First-principles data

Q: What does hybrid DFT (HSE06) give for La2PtNi3 (R-3m)?
A: The mean density of states in a window of roughly ±0.2 eV centred on E_F is 0.382 states/eV per atom, the Hill shear modulus is 34.75 GPa, the Hill Young's modulus E_H is 94.82 GPa, the c11 is 168.0 GPa, the c12 is 92.21 GPa and the c13 is 91.53 GPa.

Task: estimate the hybrid DFT (HSE06) result for fluorite-type PtSn₂ (Fm3̄m, #225) (under +4.5% shear between [110] and [001]).
Answer: mean density of states in a window of roughly ±0.2 eV centred on E_F 0.280 states/eV per atom, average band velocity magnitude at E_F 10.17 10⁵ m/s, ΔE vs. the undeformed cell 5.200 meV per atom and stress in shear 1.645 GPa

Q: What does DFT (PBEsol) give for TaZrCN (R3̄m, #166) (in the unit cell of TaNbCN)?
A: The mean density of states in a window of roughly ±0.2 eV centred on E_F is 0.265 states/eV per atom.

Task: estimate the DFT (LDA) result for RhNiAgIr₃ (Amm2, #38).
Answer: mean density of states in a window of roughly ±0.2 eV centred on E_F 1.419 states/eV per atom

Task: estimate the DFT (PBEsol) result for Ti3Rh4Ni (P4/mmm) (remark: doubtful: the average over energy may be far from the value at the Fermi level itself, and can even change the other way).
Answer: mean density of states in a window of roughly ±0.2 eV centred on E_F 0.590 states/eV per atom

Task: estimate the TPSS result for MgNb₂B₆ (P6/mmm, #191).
Answer: mean density of states in a window of roughly ±0.2 eV centred on E_F 0.165 states/eV per atom

Q: What does DFT (r2SCAN) give for Ti₄WCu₃ (P4/mmm, #123) (-1.5% equibiaxial strain in (100))?
A: The mean density of states in a window of roughly ±0.2 eV centred on E_F is 0.783 states/eV per atom, the spin polarisation in the vicinity of the Fermi level is 2.46 %, the maximum local spin moment is 0.762 Bohr magnetons, the ΔE vs. the undeformed cell is 4.092 meV per atom and the ⟨σ_∥⟩ (tension positive) is -2.502 GPa.

Q: What does DFT (r2SCAN) give for MoRu₂ (C2/m, #12) (uniaxial strain ε = +1% along [100])?
A: The mean density of states in a window of roughly ±0.2 eV centred on E_F is 0.793 states/eV per atom, the ΔE vs. the undeformed cell is 1.779 meV per atom and the σ (uniaxial, tension positive) is 3.953 GPa.

Task: estimate the DFT (r2SCAN) result for Sc2TiIn (P4/mmm).
Answer: mean density of states in a window of roughly ±0.2 eV centred on E_F 1.100 states/eV per atom, average band velocity magnitude at E_F 3.013 10⁵ m/s, Hill shear modulus 38.13 GPa, Hill Young's modulus E_H 98.29 GPa, c11 130.5 GPa and c12 29.49 GPa

Q: What does OFR2 give for Ru5Ni4 (I4/mmm)?
A: The mean density of states in a window of roughly ±0.2 eV centred on E_F is 1.160 states/eV per atom.

Q: What does GAM give for ThCuPO (P4/nmm, #129) (+1% equibiaxial strain in (110))?
A: The mean density of states in a window of roughly ±0.2 eV centred on E_F is 0.062 states/eV per atom, the ΔE vs. the undeformed cell is 1.745 meV per atom and the ⟨σ_∥⟩ (tension positive) is 2.207 GPa.

Q: What does HSEsol give for NbS (P6̄m2, #187) (-1% equibiaxial strain in (101̄0))?
A: The mean density of states in a window of roughly ±0.2 eV centred on E_F is 0.481 states/eV per atom, the average band velocity magnitude at E_F is 7.075 10⁵ m/s, the ΔE vs. the undeformed cell is 3.721 meV per atom and the ⟨σ_∥⟩ (tension positive) is -4.119 GPa.

Q: What does DFT (PBEsol) give for CrI₃ (Pm3̄m, #221)?
A: The mean density of states in a window of roughly ±0.2 eV centred on E_F is 1.672 states/eV per atom, the average band velocity magnitude at E_F is 2.392 10⁵ m/s and the spin polarisation in the vicinity of the Fermi level is 28.10 %.

Q: What does DFT (PBEsol) give for Mg₂HfZrIr₂Ga₂ (P4̄m2, #115)?
A: The mean density of states in a window of roughly ±0.2 eV centred on E_F is 0.408 states/eV per atom.

Task: estimate the rVV10 result for VPtSSe₃ (P3m1, #156) (in the unit cell of TaPtSSe₃).
Answer: mean density of states in a window of roughly ±0.2 eV centred on E_F 0.542 states/eV per atom, spin polarisation in the vicinity of the Fermi level 69.65 % and maximum local spin moment 1.295 Bohr magnetons

Task: estimate the DFT (PBEsol) result for rhombohedral perovskite LaCuO₃ (+1% (0001) biaxial strain, out-of-plane dimension fixed).
Answer: mean density of states in a window of roughly ±0.2 eV centred on E_F 0.277 states/eV per atom and ΔE vs. the undeformed cell 2.109 meV per atom

Q: What does MGGAC give for Ta2W3N5 (Amm2) (at 2.5 GPa)?
A: The mean density of states in a window of roughly ±0.2 eV centred on E_F is 0.373 states/eV per atom.

Q: What does DFT (r2SCAN) give for Ca4Ir2Ni2AlGa (C2)?
A: The mean density of states in a window of roughly ±0.2 eV centred on E_F is 0.519 states/eV per atom.

Task: estimate the DFT (LDA) result for NiBiNO (P4/nmm, #129) (at 12 GPa).
Answer: mean density of states in a window of roughly ±0.2 eV centred on E_F 0.277 states/eV per atom

Q: What does DFT (LDA) give for AuIn₂ (Fm3̄m, #225) (under +3.6% shear between [001] and [110]) (remark: doubtful: the k-mesh, or the interpolation on it, may be too coarse)?
A: The mean density of states in a window of roughly ±0.2 eV centred on E_F is 0.348 states/eV per atom and the average band velocity magnitude at E_F is 11.35 10⁵ m/s.

Q: What does vdW-DF-C09 give for LiMnC2O6 (R-3)?
A: The mean density of states in a window of roughly ±0.2 eV centred on E_F is 0.536 states/eV per atom, the spin polarisation in the vicinity of the Fermi level is 100 % and the maximum local spin moment is 3.642 Bohr magnetons.

Q: What does rVV10 give for RuPtNiAl (F4̄3m, #216) (remark: doubtful: the average over energy may be far from the value at the Fermi level itself, and can even change the other way)?
A: The mean density of states in a window of roughly ±0.2 eV centred on E_F is 1.581 states/eV per atom.

Task: estimate the hybrid DFT (HSE06) result for cubic CaVO₃ (Pm3̄m, #221).
Answer: mean density of states in a window of roughly ±0.2 eV centred on E_F 0.193 states/eV per atom, spin polarisation in the vicinity of the Fermi level 100 % and maximum local spin moment 0.885 Bohr magnetons

Task: estimate the DFT (PBEsol) result for cubic V₃Si.
Answer: mean density of states in a window of roughly ±0.2 eV centred on E_F 1.528 states/eV per atom, c11 265.3 GPa, c12 177.1 GPa and c44 55.51 GPa
Experiment gives it a C11 of 233.6 GPa (single crystal, 77 K, ultrasonic), a C12 of 120.9 GPa (A15, single crystal, 298 K) and a C44 of 81 GPa (300 K).